crystal	symmetry	case	method	remark	result	experiment
CdZn3S3Te	#8	+3% [100] uniaxial strain, lateral dimensions fixed	r²SCAN	-	minimum optical phonon frequency ω_min at the Γ point (imaginary modes negative) 36.13 cm^-1	-
SnSi2	#119	under 4 GPa	HSE12	-	calculated smallest valence-to-conduction band gap at the same k-point 0.974 eV	-
InGa3Sb4	R3m	-	DFT-LDA	-	calculated bandgap 0.00 eV	Ga0.75In0.25Sb (alloy, F-43m): band gap 0.5 eV (polycrystal, 300 K, electrical and optical)
Sc4Y3N7	#160	-	r²SCAN	-	minimum optical phonon frequency ω_min at the Γ point (imaginary modes negative) 79.03 cm^-1	-
Sc2Cl2I3Br	#1	-	PET-OMat-S+D3(BJ) (machine-learned potential)	without LO-TO splitting	ω_max(Γ) 306 cm^-1	-
ZnY2	#123	-	WC	-	DOS within ~0.2 eV of EF 1.240 states/eV per atom	-
YNbO4	#13	-	SOGGA	-	electron band mass 1.85 m0	-
MgLu2Al7	P-4m2	-	PET-OMat-S (machine-learned potential)	without LO-TO splitting	ω_max(Γ) 416 cm^-1	-
ordered Sn0.4Si0.5Ge0.1	#44	-	GFN1-xTB (tight binding)	-	energy of mixing ΔE_mix (reference states: Sn2Si3 and Sn2Ge3, both in space group Imm2) -43.75 meV/atom	-
Sb3O4I	#123	-	optB88-vdW	-	reciprocal of the direction-averaged inverse hole effective mass 0.623 m0	-
SnSi4O9	#5	at the lattice parameters of SnGe4O9	AK13	-	relative permittivity εr (electronic contribution, averaged over directions) 2.961; n_avg (long-wavelength limit, mean over directions) 1.721	-
Cu2OSe	#122	-	mTASK	-	DOS within ~0.2 eV of EF 0.862 states/eV per atom	-
CuCdAlS3	#8	under biaxial strain of +1% in the (001) plane	MACE-MPA-0 (machine-learned potential)	without LO-TO splitting	ω_max(Γ) 430 cm^-1	-
RuAgGaAl	#216	-	GGA-PBEsol	-	mean atomic volume 14.4 Å³ per atom	-
TiNb4	#166	-	HSE	-	calculated bandgap 0.00 eV	-
ordered Sc0.75Ga0.25N	#65	-	r²SCAN	-	ΔHf -1.67 eV/atom	-
YGaCO	#166	-	HSE12	-	stiffness matrix element C13 97.66 GPa; stiffness matrix element C33 272.2 GPa; stiffness matrix element C44 100.2 GPa; Poisson's ratio (Hill) 0.230; speed of sound (longitudinal, polycrystalline) 7.320 km/s; polycrystalline shear wave velocity 4.334 km/s	-
NaKSeS	#156	-	GGA-PBEsol	-	calculated bandgap 0.37 eV	-
YCuOS	#129	-	GGA-PBEsol	-	reciprocal of the direction-averaged inverse hole effective mass 0.733 m0; Voigt–Reuss–Hill shear modulus 45.55 GPa; Young's modulus E in the Hill approximation 119.0 GPa; stiffness matrix element C11 210.9 GPa; stiffness matrix element C12 59.33 GPa	-
Cs2MgH4	#139	under biaxial strain of +2.4% in the (100) plane	GGA-PBEsol	-	mean atomic volume 19.4 Å³ per atom	unstrained Cs2MgH4 (Pnma): volume 23.59 Å³/atom (diffraction)
HfNbO4	#109	-	HSE	doubtful: the run may have ended in a false, metastable or unconverged electronic or spin state	calculated bandgap 0.00 eV	-
Cd3Zn2S4Se	#160	-1% [11-20] uniaxial strain	BEEF-vdW	-	strain-induced change in total energy 0.507 meV/atom; uniaxial stress σ (positive in tension) -0.536 GPa	-
SrRhGa	#129	-	MS-B86bl	-	ΔHf -0.62 eV/atom	-
Ga4S4TeSe	#44	-	r²SCAN	doubtful: the k-mesh, or the interpolation on it, may be too coarse	average linear thermal expansion coefficient at 300 K 8.208 10⁻⁶/K; macroscopic Grüneisen parameter at 300 K 0.522	-